According to DFT-r2SCAN, SrPtP in P2₁3 has a D_calc of 7.96 g/cm^3, an energy relative to the most stable decomposition products of -121 meV per atom, a cohesive energy of the solid of 4.88 eV/atom and a N(E_F) of 0.23 per eV per atom.
According to DFT-r2SCAN, NaOH in R3m (remark: without LO-TO splitting) has a highest Γ-point phonon frequency of 3734 cm-1.
According to r²SCAN+rVV10, LaRu₂Al₂B in P4/mmm has a D_calc of 6.74 g/cm^3, an energy relative to the most stable decomposition products of -25 meV per atom, a cohesive energy of the solid of 5.90 eV/atom and a N(E_F) of 0.32 per eV per atom.
According to DFT-r2SCAN, MoSi in P4/nmm has an energy width of the hyperbolic regime of 0.00 eV, a CIELAB chroma C*_ab of 4, a CIELAB L* of 78, a redness (a*) of 0.00, a b* of 4 and a lowest principal plasma energy of 3.48 eV.
According to r²SCAN+rVV10, PbLa₂S₄ in P-4 has a static dielectric constant κ of 45.5.
At the DFT-r2SCAN level, SrZn₂ in P6/mmm shows a calculated bandgap energy of 0.00 eV.
At the DFT-HSE06 level, Tl₄GeS₄ in Cc shows a calculated minimum direct band gap of 2.50 eV and a calculated band gap including spin-orbit coupling of 2.13 eV. When Tl4GeS4 (phase not stated) is measured, the band gap is 2.1 eV.
At the r²SCAN+rVV10, from the optical spectrum level, NiAs-type ZrTe shows an ω_p,intra of 2.81 eV.
According to DFT-r2SCAN, InGaS2 in Pmn21 has a rigidity modulus of 20.3 GPa and a Young's modulus (Y) of 48.7 GPa.
According to DFT-r2SCAN, Th₄AlP₃ in Pm-3m has an atomic volume of 26.3 Å³/atom.
According to DFT-r2SCAN, ScZrP in Pnma has an energy width of the hyperbolic regime of 0.00 eV, a CIELAB chroma C*_ab of 5, a CIELAB L* of 73, a redness (a*) of 1, a b* of 5 and a lowest principal plasma energy of 2.02 eV.
At the DFT-r2SCAN level, ErNb₄C₅ in I4/m shows a rigidity modulus of 192 GPa and a Young's modulus (Y) of 467 GPa.
At the isotropic Eliashberg theory in r²SCAN level, Na2AgSn in F-43m shows a r2SCAN superconducting transition temperature from isotropic Eliashberg theory of 0.3 K.
According to r²SCAN+rVV10, K₃VO₄ in I-42m has an atomic volume of 18.1 Å³/atom. In experiments on K3VO4 (I-42m), the volume is 17.82 Å³/atom (diffraction).
At the DFT-PBE level, Li₅AlB₂ in P3m1 shows an atomic volume of 15.1 Å³/atom.
At the DFT-r2SCAN level, Nb5Te4 in I4/m shows a formation energy from the elements of -0.44 eV/atom.